SevenNet-l3i5 (machine-learned potential) run on TaNiGa in Cmcm finished: bulk modulus B = 178 GPa
MACE-MPA-0 (machine-learned potential) run on Ni3Co3Ru2Ta2Ti2 in No. 1 finished: bulk modulus B = 213 GPa
MACE-MPA-0 (machine-learned potential) run on Pd2EuSrAs2 in No. 44 finished: bulk modulus B = 66 GPa
r2SCAN run on TaYMg2O6 in No. 146 finished: bulk modulus B = 151 GPa
LDA run on NaIrS2 in P-3m1 finished: bulk modulus B = 83 GPa
HSE06 run on PtLaAs in No. 109 finished: bulk modulus B = 115 GPa
PET-MAD-S 1.6 (machine-learned potential) run on Al4Ga2N3P3 in No. 156 finished: bulk modulus B = 122 GPa
SevenNet-0 (machine-learned potential) run on Rb2TeO2F4 in I4/m finished: bulk modulus B = 11 GPa
EAM (force field) run on AuPd5 in No. 123 finished: bulk modulus B = 187 GPa
PBEsol run on MnGe in No. 221 (remark: doubtful: the cell is unstable against strain in DFT) finished: bulk modulus B = 189 GPa [experiment: MnGe (cubic B20, P213): bulk modulus = 106 GPa (powder, neutron diffraction under pressure)]
HSE06 run on AlRu4Ti5 in No. 123 finished: bulk modulus B = 203 GPa
r²SCAN+D3(BJ) run on YOBr in R-3m finished: bulk modulus B = 41 GPa
PBEsol run on Hf4BC3 in Pm-3m finished: bulk modulus B = 235 GPa
MACE-MPA-0 (machine-learned potential) run on ordered Mg0.375Hg0.625S in No. 160 finished: bulk modulus B = 51 GPa
MACE-MPA-0 (machine-learned potential) run on GaMnHfC in No. 187 finished: bulk modulus B = 118 GPa
PBEsol run on AgRbC2N2 in No. 166 finished: bulk modulus B = 11 GPa